DFT results

HSE03 gives VTiCN (R-3m) a calculated band gap of 0.00 eV.

AM05+U gives CdZn2In2O6 (R3m) a conduction-band effective mass of 0.16 m_e.

Experimentally, ZnSnSb2 (I-42d) has a = 6.273, c = 12.546 Å (chalcopyrite, 298 K) and a density of 5.752 g/cm³ (chalcopyrite, X-ray). r²SCAN predicts that chalcopyrite-type ZnSnSb2 has a lattice parameter along the a axis of 6.312 Å, a lattice constant c of 12.67 Å, a density ρ of 5.626 g/cm^3, a mean nearest-neighbor separation of 2.693 Å and a mean interatomic distance between tin and its 4 nearest neighbouring atoms of 2.834 Å.

r²SCAN+rVV10 gives Rb2TiCl4Br2 (I4/mmm) (remark: doubtful) a hole effective mass mh* harmonically averaged over directions of 1.226 m_e.

TASK predicts that LuFCl2 (C2/c) (remark: doubtful) has a hole effective mass mh* harmonically averaged over directions of 1.399 m_e.

HSE06 predicts that Be2Cd2HgS5 (R3m) has a calculated minimum direct band gap of 1.723 eV.

r²SCAN gives Mg2STe (R3m) a calculated band gap of 2.07 eV.

PBEsol gives SnPb2ZnSeTe3 (Pm) an enthalpy of formation of -0.32 eV/atom.

Measurements on unstrained BaO (NaCl type, Fm-3m) find a smallest direct gap of 3.98 eV (single crystal, 2 K, direct gap at X point). sX-LDA predicts that B8 BaO ((11-20) in-plane biaxial strain of -2%) has a calculated minimum direct band gap of 3.508 eV, an E_strain of 7.974 meV atom⁻¹ and a half-trace of the in-plane stress tensor (compression negative) of -3.029 GPa.

r²SCAN gives CuAlO2 (Pna2_1) a frequency of the lowest Γ-point optical mode (negative values denote imaginary frequencies) of 64.09 1/cm.

MACE-MPA-0 (machine-learned potential) predicts that Ba3MoO6 (C2/m) has a frequency of the lowest Γ-point optical mode (negative values denote imaginary frequencies) of 61.85 1/cm.

vdW-DF3-opt1 predicts that Cu2CdPbTe4 (I-42m) (remark: doubtful: it includes the strain energy of another functional's geometry) has an enthalpy of formation of -0.09 eV/atom.

PBEsol gives Zn2SiO4 (Cmc2_1) a hole effective mass mh* harmonically averaged over directions of 1.105 m_e and a frequency of the highest optical mode at Γ in the computed cell of 801.6 1/cm.

HSE06 predicts that CsYSe2 (R3m) (cell parameters taken from CsScSe2) has a calculated minimum direct band gap of 3.097 eV.

r²SCAN+D3(BJ) gives Mg2ZrO4 (Imma) a low-frequency dielectric constant of 12.7.

PBEsol+SOC predicts that MnInAl (P4_2/mmc) (remark: not the ground state) has an electronic density of states near the Fermi level (within about 0.2 eV) of 0.523 states/eV per atom, a maximum spin magnetic moment on a single atom of 1.820 μ_B and a largest magnitude of the atomic orbital moment μL of 0.008 μ_B.

HSE06 gives BaAu2In (R-3m) an elastic modulus C13 of 27.96 GPa, an elastic modulus C33 of 58.31 GPa, an elastic modulus C44 of 13.79 GPa, a νH of 0.326, a polycrystalline P-wave velocity of 2.791 km s⁻¹ and a transverse wave speed cT in a polycrystalline solid of 1.419 km s⁻¹.

r²SCAN gives SrV2PdSe8 (P-3) an atomic volume of 25.1 Å³ per atom.

Experimentally, unstrained SiO2 (P42/mnm) has a highest zone-centre phonon of 966.2 cm⁻¹ (Raman). PBEsol gives SiO2 (Ibam) ((010) in-plane biaxial strain of -3.6%) (remark: without LO-TO splitting) a highest phonon wavenumber at q = 0 (without LO–TO splitting) of 1216 1/cm.

HSE06 predicts that ZnGa3N4 (P-43m) has an enthalpy of formation of -0.16 eV/atom.

evGW@r²SCAN predicts that Rb2AgCuTe2 (P-6m2) has a calculated minimum direct band gap of 1.467 eV.

r²SCAN gives NaLi2TaSSe3 (Cm) a conduction-band effective mass of 1.51 m_e.

rVV10 predicts that HgGaBr4 (P-1) (at 1.5 GPa) (remark: without LO-TO splitting) has a highest phonon wavenumber at q = 0 (without LO–TO splitting) of 276 1/cm.

Experimentally, ZnO (phase not stated) has a band gap of 3.37 eV (direct, bulk, approximate). r²SCAN gives ZnO (P6_3mc) a calculated band gap of 1.18 eV.